Ga3TeSe2, atomically thin sheet by GGA-PBE -> ionisation energy 5.6 eV
MgScGaO4 (magnesium scandium gallium oxide) (R3m, rhombohedral), (11-20) surface, 4.9 Å film by GGA-PBEsol -> ionisation energy 5.6 eV
AgBi2S3Br (P21/m), (010) surface, 8.0 Å film by GGA-PBEsol -> ionisation energy 5.2 eV
FeTeS (P21/c), (010) surface, 5.9 Å film by GGA-PBE (remark: doubtful) -> ionisation energy 4.7 eV
Ta2O5 (tantalum pentoxide) (Cmmm, orthorhombic), (010) surface, 6.6 Å film by HSE06@PBE -> ionisation energy 6.8 eV
SnSiO4 (Cmmm), (010) surface, 9.8 Å film by PBEsol+D3 -> ionisation energy 7.1 eV
Sb2Se3 (antimony selenide) (Pnma, orthorhombic), atomically thin sheet, 1 layer by r2SCAN+D3(BJ) -> ionisation energy 5.3 eV [experiment: Sb2Se3 (orthorhombic, Pbnm setting, Pnma): ionisation energy = 5.13 eV ((100) face, XPS valence band edge and secondary electron cut-off)]
CaCd2P2 (calcium cadmium phosphide) (P-3m1, trigonal), (11-20) surface, 6.5 Å film by PBE0@PBE -> ionisation energy 5.2 eV